Compound; Space group; System; Theory; Result; lab value
rammelsbergite (nickel diarsenide); -; -; DFT-PBE; volume 17 Å³/atom; volume 16.29 Å³/atom (diffraction)
BaNi2B2; I4/mmm; (001) surface, another cut, no spin; DFT (r2SCAN); surface energy 1.3 J/m2; -
BeSiAs2; Pmc2_1; gap: HSE06, wavelength: 589, thickness: 500; r2SCAN with independent particles and HSE06's gap; "spread of the onset of absorption between polarisations 0.65 eV; absorption coefficient at 589 nm 1.44 per μm; limiting solar efficiency of a film 500 nm thick 16.4 %; electronic permittivity by independent particles 9.31"; -
lithium beryllium silicate (Li2BeSiO4); Pc; -; DFT (r2SCAN); "depth of the self-trapped hole's level 2.38 eV; hole self-trapping energy 0.83 eV"; -
(100)-oriented In2BaTe4 surface; P4/nbm; -; r2SCAN+rVV10; surface energy 0.3 J/m2; -
NaGe2N3; Cmc2_1; -; hybrid DFT (HSE06); calculated band gap 0.8 eV; -
PdZnCl4; C2/c; -; DFT (r2SCAN); energy of formation -1.0 eV/atom; -
ReMoW2C4; Pmm2; -; DFT (r2SCAN); volume 10 Å³/atom; -
GaAs grown in a hydrogen ambient (10^−1 bar, 720 °C, anion share 0.28) with Mg at a doping level of 10^17.35 cm⁻³ and given a post-growth anneal at 550 °C; -; -; VASP (PBEsol with hybrid band edges); "log10 of the holes per cm³ 17.32; log10 of the compensating charge per cm³ 12.47; supersaturation -0.363 eV"; -
GaN: GaN with 2 N and 2 H added, in charge state +2, structure a0a402; -; -; our DFT code (PBEsol); energy from the start -1.69 eV; -
orthorhombic yttrium fluoride; -; -; hybrid DFT (HSE06); calculated band gap 10.3 eV; -
B-doped Si (10^18.7 cm⁻³) grown at 450 °C; -; -; VASP (PBEsol); "log10 of the holes per cm³ 18.70; log10 of the solubility per cm³ 18.07; supersaturation 0.112 eV"; -